Formula & Space group & Case & experiment & Functional & Remark & Highest phonon wavenumber at q = 0 (without LO–TO splitting) [cm-1] \\
\hline
HfRuSi & Pnma & - & - & PET-OMat-S (machine-learned potential) & without LO-TO splitting & 396 \\
hafnium silicon selenide & P4/nmm, no. 129 & +2% biaxial strain in the (100) plane, other dimensions held & - & r²SCAN & without LO-TO splitting & 328 \\
Mn3Co4Ge & P4/mmm, no. 123 & - & - & SevenNet-l3i5 (machine-learned potential) & doubtful: it relaxed to a cell whose proportions differ from the given one's by over 8%; without LO-TO splitting & 269 \\
HfTiNi2Si2 & Amm2, no. 38 & - & - & SevenNet-l3i5 (machine-learned potential) & doubtful: it relaxed to a cell whose proportions differ from the given one's by over 8%; without LO-TO splitting & 347 \\
Ga2P2Se3Te3 & P2/m, no. 10 & - & - & rVV10 & without LO-TO splitting & 264 \\
mercuric molybdate & I41/a, no. 88 & - & - & r2SCAN+rVV10 & without LO-TO splitting & 868 \\
IrAu3 & Pm-3m, no. 221 & - & - & LDA & without LO-TO splitting & 191 \\
CdZr3C2 & P63/mmc, no. 194 & - & - & PET-OMat-S (machine-learned potential) & without LO-TO splitting & 570 \\
Mo3Ga2 & P4/mbm & - & - & PET-OMat-S (machine-learned potential) & without LO-TO splitting & 313 \\
Mg3HgN2O & P4/mmm, no. 123 & - & - & HSE06 & without LO-TO splitting & 668 \\
AgScSeTe & R3m & - & - & LDA & without LO-TO splitting & 221 \\
Mg2Ge3ZnS6 & P2/m & - & - & PET-OMAD-S (machine-learned potential) & without LO-TO splitting & 295 \\
Mg2AgAuSe4 & Cmmm, no. 65 & - & - & MACE-MPA-0 (machine-learned potential) & without LO-TO splitting & 293 \\
Fe4CoIn5 & P4/mmm, no. 123 & - & - & SevenNet-l3i5 (machine-learned potential) & without LO-TO splitting & 204 \\
CdPbAs2 & I-42d, no. 122 & - & - & PBEsol & without LO-TO splitting & 199 \\
K2H2Te & C2/c, no. 15 & - & - & PET-OMat-S (machine-learned potential) & without LO-TO splitting & 4147 \\
ZrFeH & Pmma, no. 51 & - & - & SevenNet-l3i5 (machine-learned potential) & without LO-TO splitting & 1306 \\
Pb4SSe2Te & P4/mmm & - & - & r²SCAN & without LO-TO splitting & 179 \\
yttrium(III) oxide & Pbca, no. 61 & on the lattice of In2O3 & unstrained Y2O3 (Ia-3): highest zone-centre phonon = 592 cm⁻¹ (powder, Raman) & r²SCAN & without LO-TO splitting & 703 \\
K2MgPbI6 & Fm-3m & - & - & PET-OMAD-S (machine-learned potential) & without LO-TO splitting & 187 \\
LaPtAlO6 & P312, no. 149 & - & - & MACE-MPA-0 (machine-learned potential) & without LO-TO splitting & 618 \\
thiourea phase V (thiocarbamide) & - & - & highest zone-centre phonon = 3377 cm⁻¹ (powder, FTIR transmission) & PET-OMAD-S+D3(BJ) (machine-learned potential) & without LO-TO splitting & 3366 \\
Pd2AlPb3 & Fmm2 & - & - & PET-OMAD-S (machine-learned potential) & without LO-TO splitting & 162 \\
Ba2PdNiSb2 & P-6m2 & - & - & MACE-MPA-0 (machine-learned potential) & without LO-TO splitting & 169 \\
In4Ga3N6Sb & R3m, no. 160 & - & - & SevenNet-l3i5 (machine-learned potential) & without LO-TO splitting & 605 \\
silver(I) hexafluoroantimonate & Fm-3m, no. 225 & - & - & SevenNet-l3i5 (machine-learned potential) & without LO-TO splitting & 575 \\
MgBi2Te4 & R-3m & - & - & optPBE-vdW & without LO-TO splitting & 199 \\
2H-LiTaS2 & P63/mmc & - & - & optB88-vdW & without LO-TO splitting & 467 \\
Ni3In2 & P-3m1, no. 164 & - & - & MACE-MPA-0 (machine-learned potential) & without LO-TO splitting & 198 \\
trigonal elemental selenium & - & - & highest zone-centre phonon = 233 cm⁻¹ (trigonal, vibrational spectroscopy) & LDA & doubtful: it relaxed to a cell whose proportions differ from the given one's by over 8%; without LO-TO splitting & 198 \\
CdBi2O4 & C2/m, no. 12 & - & - & MACE-MPA-0 (machine-learned potential) & without LO-TO splitting & 498 \\
Cd3Zn8 & C2/m, no. 12 & - & - & PET-OMat-S (machine-learned potential) & without LO-TO splitting & 176 \\